β-gallium monosulfide, shear strain of +6.75% between the [11-20] and [1-100] directions; r²SCAN+rVV10; computed Eg (direct) 2.181 eV [lab value: unstrained GaS (P63/mmc): smallest direct gap 3.05 eV]
C10H4Cl4N2O2 (space group C2/c), under 6 GPa; r²SCAN+D3(BJ); computed Eg (direct) 2.704 eV
SrPtO3 (space group P6322); GW (G0W0 from r²SCAN); computed Eg (direct) 4.387 eV
C6H14O5 (space group C2), at 6 GPa; mBEEF; computed Eg (direct) 7.183 eV
RbLi3S2 (space group C2/m), (100) plane strained biaxially by +1.5%; GGA-PBEsol; computed Eg (direct) 3.000 eV
CaLa2PbO6 (space group R-3); B3PW91; computed Eg (direct) 4.939 eV; median optical excitation energy 9.683 eV
Cd2ZnTe3 (space group P3m1); HSE; computed Eg (direct) 1.675 eV
C4H3IN2 (space group Pnma); HSE06+D3(BJ) (remark: doubtful: the cells may differ in a second way, such as a distortion that only some of them made, so their differences needn't come from the stated change); computed Eg (direct) 4.003 eV
CsAlS2 (space group C2/c), -2.25% uniaxial strain along [010]; HSE; computed Eg (direct) 4.562 eV; total energy per atom referenced to zero strain 0.958 meV per atom; axial stress under uniaxial loading (tensile positive) -0.407 GPa
In5P2Sb3 (space group Imm2); HSE; computed Eg (direct) 0.303 eV
Ga6SbN2As5 (space group Cm); B1WC; computed Eg (direct) 0.923 eV
Y2SiCrO8 (space group I-4); RS-DDH; computed Eg (direct) 2.589 eV
K2PdF3Br (space group Amm2); HSE; computed Eg (direct) 2.643 eV
MgZnMo2O8 (space group P2); WC; computed Eg (direct) 2.423 eV
Mg2Zn3O5 (space group Imm2), (001) biaxial strain, ε∥ = -4.5%, ε⊥ = 0; BLYP; computed Eg (direct) 2.121 eV [lab value: Zn0.6Mg0.4O (alloy, wurtzite, P63mc): optical gap 4.35 eV (film, 298 K, approximate, excitonic absorption edge, barrier layers, optical transmittance)]
C4H9NO4Se (space group Pc), (001) plane strained biaxially by +1.6%; TM; computed Eg (direct) 4.055 eV
MgMnO2 (space group P21/m), +0.75% shear strain between [100] and [010]; HSEsol; computed Eg (direct) 3.739 eV; maximum local spin moment 4.521 Bohr magnetons
C14H18Au2Cl4N2 (space group C2/m), +1.5% biaxial strain in the (001) plane, other dimensions held; DD-RSH-CAM; computed Eg (direct) 4.247 eV
BaLaAlO4 (space group I4mm), keeping the BaLaFeO4 lattice; MS-PBEl; computed Eg (direct) 3.486 eV
Mg5ZnSe3Te3 (space group P3m1); DFT-LDA; computed Eg (direct) 1.475 eV
C12H8AgN5O3 (space group C2), under 2 GPa; HSE06+D3(BJ); computed Eg (direct) 3.102 eV; hole effective mass (harmonic mean over directions) 4.020 m0
Ba2LaTaO6 (space group C2/m); mBJ; computed Eg (direct) 4.980 eV
C4H8N10O8 (space group P-1); rVV10; computed Eg (direct) 2.566 eV
TlVN2 (space group Fd-3m); GGA-PBEsol; computed Eg (direct) 0.627 eV